- Pt8PdNi7 (space group Fmmm, No. 69), close pair: r²SCAN density of states N(E) averaged over approximately EF ± 0.4 eV 1.028 states/eV per atom, degree of spin polarisation around EF -54.77 %, net spin magnetization integrated over the cell 19.56 Bohr magnetons, maximum atom-resolved spin moment 1.003 Bohr magnetons, pair association energy (negative favors association) -0.144 eV
- Co7Rh5 (space group P3m1, No. 156), point defect Ag_Rh (site 4 of 5), 6.67% Ag: HSE (remark: doubtful: the run may have ended in a false, metastable or unconverged electronic or spin state) density of states N(E) averaged over approximately EF ± 0.4 eV 0.424 states/eV per atom, degree of spin polarisation around EF -18.39 %, net spin magnetization integrated over the cell 52.52 Bohr magnetons
- SrCF (space group C2/m, No. 12), (010) facet, 4.1 Å film: r2SCAN+rVV10 surface formation energy 0.73 J m⁻²
- Al2SiO5 (space group Pnnm), Pb substituting for Al (5-fold site), 1 in 8: DFT-LDA (remark: doubtful) net spin magnetization integrated over the cell 0.453 Bohr magnetons, maximum atom-resolved spin moment 0.125 Bohr magnetons
- nickel tungstate (space group P2_1/c, No. 14): BEEF-vdW (remark: doubtful: it includes the strain energy of another functional's geometry) ΔEf -1.63 eV per atom [expt.: NiWO4 (P2/c): formation enthalpy -1.95 eV/atom (298 K, Kubaschewski's thermochemical tables)]
- TbPo (space group Fm-3m): GGA-PBEsol V/N 31.7 Å³/atom [expt.: volume 30.58 Å³/atom (diffraction)]
- Al5Rh2 (space group P6_3/mmc, No. 194), point defect Ge_Al (next to 6 Al and 6 Rh), 1 in 20: mBEEF density of states N(E) averaged over approximately EF ± 0.4 eV 0.218 states/eV per atom
- CrInO3 (space group Pnma, No. 62), (100) facet, 8.0 Å film: HSE (remark: not the ground state) CBM depth below vacuum 4.25 eV
- CuAu2Pd2 (space group C2/m, No. 12), point defect Cd_Pd (next to 7 Au, 3 Cu and 2 Pd), 25% Cd: GGA-PBEsol density of states N(E) averaged over approximately EF ± 0.4 eV 0.389 states/eV per atom
- calcium metavanadate (space group C2/m, No. 12), point defect S_O (site 1 of 3), 1 in 36: r2SCAN+rVV10 computed largest gap near EF 2.281 eV, computed highest occupied to lowest unoccupied eigenvalue gap 2.281 eV
- CoIr5 (space group P2/m, No. 10): GGA-PBEsol reflectivity R(λ = 589 nm) 76.08 %, index of refraction n for 589 nm light 2.961, 589 nm extinction coefficient 5.817, index of refraction n for 193 nm light 0.905, 193 nm extinction coefficient 1.992
- WAlN2 (space group P3m1), neutral Al vacancy (site 1 of 2), 32-atom cell: GGA-PBEsol density of states N(E) averaged over approximately EF ± 0.4 eV 0.306 states/eV per atom
- Al2CS (space group I-42d, No. 122): GGA-PBEsol G_VRH 66.64 GPa, polycrystalline Young's modulus (Hill) 168.0 GPa, C11 174.5 GPa, C12 85.41 GPa, C13 90.62 GPa
- AlGaP2 (space group R-3m, No. 166), (11-20) facet, 9.6 Å film: PET-OMAD-S (machine-learned potential) surface formation energy 0.99 J m⁻²
- MnCoS3 (space group P2_1/m, No. 11): WC density of states N(E) averaged over approximately EF ± 0.2 eV 0.449 states/eV per atom, degree of spin polarisation around EF -21.64 %, maximum atom-resolved spin moment 2.343 Bohr magnetons
- Mn2Fe3PtNi2 (space group Pm): r²SCAN density of states N(E) averaged over approximately EF ± 0.4 eV 0.623 states/eV per atom, degree of spin polarisation around EF -48.87 %, maximum atom-resolved spin moment 3.731 Bohr magnetons
- Sc5Pd4Si6 (space group Immm): rev-vdW-DF2 density of states N(E) averaged over approximately EF ± 0.4 eV 0.340 states/eV per atom
- Ge2Si13C (space group Cm, No. 8): GGA-PBEsol unit-cell edge length a 16.39 Å, lattice parameter b 3.761 Å, lattice parameter c 12.52 Å
- Nb4Ru (space group C2/m): r2SCAN+SOC density of states N(E) averaged over approximately EF ± 0.2 eV 0.710 states/eV per atom
- rock-salt SrTe (space group Fm-3m): PBEsol+D3(BJ) computed bandgap 1.45 eV [expt.: smallest direct gap 3.6 eV (optical spectroscopy)]
- ZnHgBe2S4 (space group Cm, No. 8): HSEsol computed minimum vertical band gap 2.738 eV
- silica (space group Ibam, No. 72), point defect Sn_Si (site 2 of 2), 1 in 12: CAM-B3LYP computed largest gap near EF 9.445 eV, computed highest occupied to lowest unoccupied eigenvalue gap 9.445 eV [expt.: undoped SiO2 (hexagonal, P3121): band gap 8.9 eV (direct)]
- Ir2LaMgGe2 (space group P-3m1, No. 164), (10-10) facet, 11.2 Å film: HSE work function 4.56 eV
- Ti3HfC2As2 (space group P3m1, No. 156), point defect Sc_Ti (site 1 of 3), 1 in 12: PET-OMat-S (machine-learned potential) ΔE_sub 0.22 eV
- Sn3NbS8 (space group P3m1, No. 156), point defect I_S (site 3 of 8), 1 in 24: PBEsol+DMFT (remark: doubtful: the cells may differ in a second way, such as a distortion that only some of them made, so their differences needn't come from the stated change) highest long-lived on-site d-electron moment in the paramagnetic (PM) phase 0.348 Bohr magnetons
- Al4Ni3Pt (space group I4/mmm, No. 139), point defect V_Al^× (next to 6 Al, 6 Ni and 2 Pt), 32-atom cell, from the pure elements: PET-MAD-S 1.6 (machine-learned potential) E_form 2.11 eV
- Li2TeF6 (space group P-31m, No. 162), (11-20) facet, 10.1 Å film: GGA-PBEsol surface formation energy 0.27 J m⁻²
- InIr4Ca2Ge3 (space group C222, No. 21), point defect Pt_Ir (site 1 of 3), 1 in 12: r²SCAN density of states N(E) averaged over approximately EF ± 0.4 eV 0.415 states/eV per atom
- monoclinic NiMnLa2O6, (010) facet, 8.1 Å film: GGA-PBEsol net magnetization 0.50 μB per atom
- LaAu2GaSi (space group P4/nmm), (100) surface, 6.5 Å film: r²SCAN surface formation energy 1.19 J m⁻²
- In2Al5P3As4 (space group R3m), Te substituting for P (next to 4 Al), 1 in 9: AM05 computed largest gap near EF 1.004 eV, computed highest occupied to lowest unoccupied eigenvalue gap 0.000 eV
- In2Ag3La (space group P6_3/mmc, No. 194): r²SCAN unit-cell edge length a 4.816 Å, lattice parameter c 13.54 Å